Simulation summary

## Zr-Pd-Cd compound ZrPd2Cd (Fm-3m), using the ZrPd2In cell parameters
PBEsol+DMFT results
calculated Eg: 0.00 eV

## chalcopyrite ZnSnP2 (I-42d)
optB88-vdW results
remark: doubtful: it includes the strain energy of another functional's geometry
heat of formation: -0.21 eV atom⁻¹
observed: formation enthalpy -86.6 kJ/mol

## Ti2Ta4CN5 (P3m1)
PET-OMat-S (machine-learned potential) results
volume per atom: 10.7 Å³/atom

## CdSnPSb (I2_12_12_1)
mBJ results
calculated minimum direct band gap: 0.351 eV

## MgGeN2 (R3m), biaxially strained by +3% in the (10-10) plane
mBJ results
calculated minimum direct band gap: 0.999 eV
observed: MgGeN2 (Pna21): band gap 4.28 eV (film, optical transmittance)

## Cu-Co compound Cu8Co (I4/mmm)
DFT-r2SCAN results
remark: without LO-TO splitting
top zone-centre optical mode: 241 cm⁻¹

## MoI3 (C2/m)
rVV10 results
volume per atom: 34.4 Å³/atom

## ZrGeO4 (Pmn2_1)
DFT-PBEsol results
volume per atom: 11.1 Å³/atom
observed: ZrGeO4 (I41/a): volume 10.41 Å³/atom (diffraction)